Computed values

formula, space group, case, experiment, method, remark, theoretical band gap [eV]
rhombohedral sodium antimony disulfide (NaSbS₂), R-3m, -, "NaSbS2 (monoclinic, C2/c): band gap = 1.73 eV (powder, 300 K, UV-Vis diffuse reflectance)", PBE, -, 0.90
rhombohedral Ag₂BiNbO₆, R-3, 2 GPa, -, r2SCAN, -, 0.55
monoclinic Sc₃InN₄, P2₁/m, -, -, mBJ, -, 1.76
orthorhombic Au₅AgSn₂, Amm2, 5 GPa, -, PBEsol, -, 0.00
TaSnSe4, -, "sheet, +1.2% biaxial strain in its plane", -, revPBE, -, 0.00
MgZnO2, Pmmn, +3.6% uniaxial strain along [001], Mg0.5Zn0.5O (alloy): band gap = 4.5 eV (film), HSEsol, -, 3.56
tetragonal CaHg₂Sb₂, I4/mmm, 4 GPa, -, PBE+D3, -, 0.00
triclinic Li₂CoTiO₄, P1, "chemically ordered, P1", -, HSE06, not the ground state, 2.81
rutile tin dioxide, -, -, "band gap = 3.6 eV (300 K, optical)", HSE06, -, 2.65
cubic strontium iodide (SrI₂), Fm-3m, +3% equibiaxial strain in (001), -, HSE06@PBE, -, 3.93
cinnabar HgTe, P3121, on the lattice of CdTe, "unstrained HgTe (F-43m): band gap = 0 eV (a semimetal, at an unstated temperature)", LDA, -, 0.31
trigonal Sn₃STe₂, P-3m1, -, -, PBE, -, 0.00
triclinic Li₂BiAsF₁₂, P-1, -, -, HSE06@PBE, -, 4.92
ScAl2BN4, Amm2, -, -, PBE+D3(BJ), -, 0.28
Li2VO3, Cc, spins alternating (100) planes, -, r2SCANh, -, 2.05
tetragonal BaAl₂HfO₆, P4/mmm, -, -, HSE06@PBE, -, 3.84
cubic MoCo₂Al, Fm-3m, "+3% [001] uniaxial strain, lateral dimensions fixed", -, PBE, -, 0.00
YAlO3, R3m, -, -, GW (G0W0 from PBE), -, 4.73
monoclinic W₃TaO₈, P2/m, -, -, r2SCAN, -, 0.00
monoclinic InGaAl₂O₆, Cm, +1.5% uniaxial strain parallel to [001], -, GLLB-SC, -, 5.21
hexagonal boron nitride (BN), P6₃/mmc, +2.4% equibiaxial strain in (0001), "unstrained BN (hexagonal, P63/mmc): band gap = 5.9 eV", HSE03, -, 4.45
WMoTe4, -, sheet, -, revPBE, -, 0.00
trigonal AlBN₂, P3m1, -, -, HSE06, -, 5.51
trigonal HfTi₄Se₁₀, P-3m1, -, -, LDA (VWN), -, 0.00
Ge4S2SeTe, Pm, Pm order with 67% unlike pairs, -, HSE06, -, 0.94
rhombohedral Al₃BP₄, R3m, -, -, SCAN, -, 1.42
CuIn2Se3Br, P1, "+2% uniaxial strain along [100], other dimensions held", -, PBE, -, 0.58
VTaO4, Cmmm, -1% biaxial strain in the (100) plane, -, LDA, -, 0.00
rhombohedral ScInO₃, R3c, -, -, revTPSS, -, 2.93
GeSi2N4, Cc, "+1.6% uniaxial strain along [100], other dimensions held", -, HSE06@PBE, -, 4.57
LaLuAl2O6, P4/mmm, -, -, r2SCAN, -, 3.75
monoclinic K₃TaNb₂O₉, Cm, -, -, PBE, -, 2.05